According to r²SCAN, SrCuZnF7 [Pnma] has a volume of 12.5 Å³ per atom.

At the r²SCAN level, AlNbO$_3$ [Pmn2$_1$, orthorhombic] shows a volume of 10.5 Å³ per atom.

At the r²SCAN+U level, Fe$_9$O$_{14}$ [P$\bar{1}$, triclinic] shows a volume of 10.2 Å³ per atom.

According to r²SCAN+rVV10, CaHgPoTe [R3m, rhombohedral] (ISPIN = 1) has a volume of 31.6 Å³ per atom.

At the r²SCAN+rVV10 level, SnSb$_2$O$_7$ [C2/c, monoclinic] shows a volume of 11.6 Å³ per atom.

According to r²SCAN+rVV10, Sn$_3$S$_5$ [Pnma, orthorhombic] has a volume of 24.7 Å³ per atom.

According to r²SCAN+rVV10, Nb2S5 [C2/m] has a volume of 20.2 Å³ per atom.

At the r²SCAN level, Cs$_3$SrPtBi [Pmn2$_1$, orthorhombic] shows a volume of 43.7 Å³ per atom.

At the r²SCAN level, Cd$_3$IrO$_6$ [R3, rhombohedral] shows a volume of 12.7 Å³ per atom.

At the HSE06+D3 level, TiV2S7 [P-1] shows a volume of 17.2 Å³ per atom.

According to r²SCAN+rVV10, NbVO4F2 [P21/c] has a volume of 12.7 Å³ per atom.

According to r²SCAN+rVV10, CoAl$_2$Se$_4$ [P$\bar{4}$2m, tetragonal] has a volume of 24.5 Å³ per atom.

At the r²SCAN level, CrSi [Cmcm] shows a volume of 13.1 Å³ per atom. When CrSi (P213) is measured, the volume is 12.33 Å³/atom (diffraction).

According to r²SCAN+U, cobalt tantalate [Pbcn, orthorhombic] has a volume of 11.4 Å³ per atom. Measurements on CoTa2O6 (P42/mnm) find a volume of 11.43 Å³/atom (diffraction).

According to r²SCAN, ZrRe6B3 [P63mc] has a volume of 12.5 Å³ per atom.

At the r²SCAN+U level, NaCo2F6 [P312] shows a volume of 12.7 Å³ per atom.